DFT results

## Tl3Fe2Cl9 (P63/mmc)
r2SCAN+U+rVV10 results
volume: 25 Å^3/atom

## CoLi5N2 (Pmmm)
r2SCAN results
volume: 11 Å^3/atom

## ZrFeF6 (P-1)
r2SCAN+U results
volume: 15 Å^3/atom

## CaCo2B2 (I4/mmm)
PBE results
volume: 13 Å^3/atom

## LaLuO3 (P3m1)
HSE06 results
volume: 15 Å^3/atom

## RhCoLiSb (P4/nmm)
r2SCAN results
volume: 14 Å^3/atom

## ordered Rb0.75K1.25O (Cm)
r2SCAN results
volume: 23 Å^3/atom

## FeAlO2F2 (I41md)
r2SCAN+rVV10 results
volume: 10 Å^3/atom

## NbOBr2 (C2)
HSE06+D3 results
volume: 22 Å^3/atom

## gamma-Li3PS4
r2SCAN+rVV10 results
volume: 19 Å^3/atom

## Na5Cu2Cl8 (Immm)
r2SCAN+rVV10 results
volume: 22 Å^3/atom

## RuV3P4 (Pmna)
r2SCAN results
volume: 13 Å^3/atom

## RhNi (I41/amd)
PBE results
volume: 13 Å^3/atom

## Ti3CoBa4O11 (P4/mmm)
r2SCAN results
volume: 13 Å^3/atom

## cubic perovskite CsHgF3 (Pm-3m)
PBE0 results
volume: 20 Å^3/atom
experimental value: volume 19.09 Å³/atom (diffraction)

## ZnBa2P2 (Ibam)
rev-vdW-DF2 results
volume: 28 Å^3/atom